First-principles data

* Cr1 F6 Mg1 Rb1(11-20) surface (space group P312), film thickness 5.2 Å: PBEsol maximum atom-resolved spin moment 2.384 μ_B
* Au1 Cs1 Se3 U1(110) surface (space group Cmcm), film thickness 12.0 Å: r2SCAN maximum atom-resolved spin moment 2.150 μ_B
* CdHgTe2 (space group P3m1), neutral Cd-on-Te antisite (site 6 of 6), 36-atom cell: B3LYP maximum atom-resolved spin moment 0.000 μ_B
* Ir1 Li2 Na2 O4 (space group C2/m): HSE06 maximum atom-resolved spin moment 0.652 μ_B
* LiPVO4F (space group P-1), Mo substituting for V (site 1 of 2), 25% Mo: HSE06 (remark: doubtful: differences from other cells or methods may come from unequal k-meshes, smearings or other settings) maximum atom-resolved spin moment 1.974 μ_B
* Br2 Cl2 Cu1 Rb2(100) surface (space group Cmce), film thickness 8.1 Å: LDA+U maximum atom-resolved spin moment 0.475 μ_B
* Mg2MnI3Br3 (space group P1): HSE06 maximum atom-resolved spin moment 4.549 μ_B
* B4 MgSe, C_{Se}, 1/24 substitution: HSE06 (remark: doubtful: differences from other cells or methods may come from unequal k-meshes, smearings or other settings) maximum atom-resolved spin moment 0.713 μ_B
* ZnSiO3 ilmenite, Ta_{Zn}, 1/8 substitution: r2SCAN (remark: doubtful) maximum atom-resolved spin moment 1.261 μ_B
* Ba5 Cr5 O14 (space group P-3m1): WC (remark: not the ground state; doubtful: the moment doesn't fit the electron count, so bands are partly filled on this k-mesh) maximum atom-resolved spin moment 1.854 μ_B; vs measured: ordered moment 1.4 μB (5-layer polytype, for Cr, 5 K, neutron powder diffraction)
* Mg14CoGe13O42 (space group R3): vdW-DF maximum atom-resolved spin moment 0.821 μ_B
* Ru2IrO6, (0001) film, about 8 Å thick ({111} on the underlying cubic axes), with Se for the outermost O: HSE06 maximum atom-resolved spin moment 1.203 μ_B
* Ba5 Sb4 (space group P2_1/c), S_{Sb} (7-fold site), 1/16 substitution: PBEsol (remark: doubtful: differences from other cells or methods may come from unequal k-meshes, smearings or other settings) maximum atom-resolved spin moment 0.057 μ_B
* H1 I2 La1, neutral Vac_{La} in a sheet, 64-atom supercell: HSEsol (remark: doubtful: differences from other cells or methods may come from unequal k-meshes, smearings or other settings) maximum atom-resolved spin moment 0.274 μ_B
* Cs4RhO4 (space group I4/m): HSE06 (remark: not the ground state) maximum atom-resolved spin moment 1.550 μ_B
* Bi1 In2 Ir1 O8(010) surface (space group Cmmm), film thickness 3.5 Å: PBEsol (remark: not the ground state) maximum atom-resolved spin moment 0.731 μ_B
* C2 Cu1 N3 (space group Cmcm), Ir_{Cu}, 1/6 substitution: r2SCAN+D3(BJ) (remark: doubtful) maximum atom-resolved spin moment 0.915 μ_B
* Ca1 F6 Mn1(001) surface (space group Fm-3m), film thickness 8.1 Å: PBEsol maximum atom-resolved spin moment 2.657 μ_B
* In2Al6P5As3 (space group P3m1), neutral In vacancy (next to 4 P), 64-atom cell: MS1 maximum atom-resolved spin moment 0.320 μ_B
* F2 Np1 O2 (space group R-3m), atomically thin sheet, 2 monolayers: mBEEF maximum atom-resolved spin moment 1.082 μ_B
* trirutile Ta2VO6(100) surface, film thickness 4.8 Å: r2SCAN (remark: not the ground state) maximum atom-resolved spin moment 2.202 μ_B
* F1 O1 V1 (space group Pnma): HISS maximum atom-resolved spin moment 1.705 μ_B
* Cu2RuBr6 (space group R-3): rev-vdW-DF2 maximum atom-resolved spin moment 0.742 μ_B
* NiRhF6 (space group R-3), O substituting for F, 16.7% O: HSE06 maximum atom-resolved spin moment 1.781 μ_B
* Mo3 S5 Te3 Zr1 (space group P3m1), neutral S_{i}, 36-atom supercell: HSEsol maximum atom-resolved spin moment 0.290 μ_B
* Al1 Lu1 O6 Y2 (space group R-3), neutral Vac_{Y}, 30-atom supercell: r2SCAN maximum atom-resolved spin moment 0.549 μ_B
* Cd2 Mn3 O8 (space group C2/m): r2SCAN+rVV10 (remark: not the ground state) maximum atom-resolved spin moment 2.685 μ_B
* Au1 Br6 K2 Mn1 (space group P-1), Pb_{K}, 1/6 substitution: Hartree-Fock (remark: doubtful: the cells may be in different spin or electronic states, so their differences needn't come from the stated change) maximum atom-resolved spin moment 4.705 μ_B
* YC3O6H3 (space group R3m), Br_{O} (2-fold site), 1/12 substitution: r2SCAN (remark: doubtful) maximum atom-resolved spin moment 0.189 μ_B
* F6 K1 Mn1 V1(11-20) surface (space group P312), film thickness 8.2 Å: HISS maximum atom-resolved spin moment 4.464 μ_B
* MnAu8Cu2 (space group C2/m), (001) surface, 12.1 Å film: r2SCAN (remark: doubtful: the result may have an error that comes from the set-up or the analysis) maximum atom-resolved spin moment 4.367 μ_B
* Bi2 Br2 Mg1 Mn1 S4 (space group C2/m): PBEsol (remark: not the ground state) maximum atom-resolved spin moment 4.230 μ_B